Simulation summary

[PET-OMat-S (machine-learned potential)] LiNbSO6 [R3]: lowest optical-branch frequency at the BZ center (negative for an imaginary mode) = 163.9 cm-1, average κ_L at 300 K = 4.208 W/m-K, lattice thermal conductivity perpendicular to the c axis at 300 K = 4.218 W/m-K, κ_ph ∥ c at 300 K = 4.188 W/m-K, mean κ_lat of the monoisotopic crystal at T = 300 K = 4.213 W/m-K
[HSE06] K2Na2GeO4 [C2/m]: cell volume per atom = 14.5 Å^3/atom
[WC] Li3AgIn2Cl6 [C2] (remark: doubtful: it includes the strain energy of another functional's geometry): enthalpy of mixing ΔH_mix from the Immm end members Li2InCl3 and Ag2InCl3 = 7.256 meV/atom
[DD-RSH-CAM] Al3P2As [I-4m2], under 3 GPa: theoretical direct band gap = 2.660 eV
[PBEsol] cubic CsCdCl3 [Pm-3m], +1.5% (001) biaxial strain: cell volume per atom = 28.8 Å^3/atom [expt.: unstrained CsCdCl3 (Pm-3m): volume = 28.12 Å³/atom (diffraction)]
[HSE06] BaPdAgCd [R3m] (remark: without LO-TO splitting): ω_max(Γ) = 150 cm-1
[r²SCAN] Pb6SnS7 [R-3m] (remark: without LO-TO splitting): ω_max(Γ) = 237 cm-1
[LDA] Sc3SeP2 [Immm]: ΔE_f = -1.71 eV atom⁻¹
[r2SCAN+D3(BJ)] IrTeI [P3m1] (remark: without LO-TO splitting): ω_max(Γ) = 203 cm-1
[r²SCAN] Bi2ScAlO6 [R3], +0.75% biaxial strain in the (0001) plane (remark: without LO-TO splitting): ω_max(Γ) = 704 cm-1
[rVV10] HfZr3Se6Te2 [P3m1], +0.75% (0001) biaxial strain: cell volume per atom = 27.6 Å^3/atom
[HSE06] AgSb2 [P-3m1]: cell volume per atom = 25.7 Å^3/atom